DFT results

TiGe in F-43m, fixed SnGe cell
functional: revPBE
calculated minimum direct band gap: 0.485 eV

Ga3AlP4 in Cm, -1% biaxial strain in the (010) plane
functional: r2SCAN meta-GGA
calculated minimum direct band gap: 2.132 eV

ScGe2NbO6 in Amm2, -3% biaxial strain in the (001) plane, other dimensions held
functional: DFT (PBE)
calculated minimum direct band gap: 2.872 eV

KBiHf2O6 in Pmm2
functional: RPBE
calculated minimum direct band gap: 2.965 eV

SiSbAsO7 in P63, under biaxial strain of +1.6% in the (11-20) plane
functional: HSE06@PBE
calculated minimum direct band gap: 3.692 eV

MoSeTe, sheet, -2.4% biaxial strain in its plane
functional: r2SCAN meta-GGA
calculated minimum direct band gap: 1.581 eV

GeSi3 in P-6m2, under biaxial strain of +0.75% in the (11-20) plane
functional: GFN1-xTB (tight binding)
calculated minimum direct band gap: 0.912 eV

PbB2GeO6 in R-3
functional: HSE06@PBE
calculated minimum direct band gap: 5.814 eV

ZnCdSn2O6 in R3, uniaxial [0001] strain of +3.6%, laterally clamped
functional: LAK
calculated minimum direct band gap: 1.895 eV

MgZnO2 in P3m1, +1.5% biaxial strain in the (0001) plane, other dimensions held
functional: DFT-LDA
calculated minimum direct band gap: 1.753 eV
experiment: MgZnO2 (alloy, P63mc): band gap = 4.5 eV (film)

LiPSe2 in Cm
functional: HSE06 hybrid DFT
calculated minimum direct band gap: 0.535 eV

LiBiO3 in R-3c
functional: revTPSS
calculated minimum direct band gap: 0.773 eV
experiment: LiBiO3 (Pccn): optical gap = 1.8 eV (diffuse reflectance)

HfSn3S7Se in P3m1, 4.5 GPa
functional: optB88-vdW
calculated minimum direct band gap: 1.077 eV

GePN3 in Amm2
functional: GW (G0W0 from PBE)
calculated minimum direct band gap: 2.439 eV

GeSiO4 in Cmmm, ε_biax = +3% in the (001) plane, all other strains zero
functional: GW (G0W0 from PBE)
calculated minimum direct band gap: 4.744 eV

wurtzite AlN
functional: r²SCAN0
calculated minimum direct band gap: 6.562 eV
experiment: band gap = 6.02 eV

KLiO8I2 in R-3m
functional: HSE06@PBE
calculated minimum direct band gap: 4.203 eV

Hf2ZrS6 in C2/m, +0.5% biaxial strain in the (001) plane
functional: HSE06@PBE
calculated minimum direct band gap: 1.937 eV

SrSnZr2O6 in P4/mmm, 4 GPa
functional: DFT (PBEsol)
calculated minimum direct band gap: 2.947 eV

Ba2OS in R-3m
functional: HSE06@PBE
calculated minimum direct band gap: 3.175 eV

SnSi2O6 in C222
functional: RPBE
calculated minimum direct band gap: 3.703 eV

ZnS in P3m1
functional: GLLB-SC
calculated minimum direct band gap: 3.670 eV
experiment: ZnS (cubic, F-43m): band gap = 3.8 eV (single crystal)

ZrTi3O8 in P2/m, ε_biax = -3% in the (010) plane, all other strains zero
functional: HSE06 hybrid DFT
calculated minimum direct band gap: 3.784 eV

rock-salt SrO, 10 GPa
functional: B3LYP
calculated minimum direct band gap: 5.296 eV
experiment: SrO (NaCl structure, Fm-3m) at ambient pressure: smallest direct gap = 5.79 eV (2 K, at X)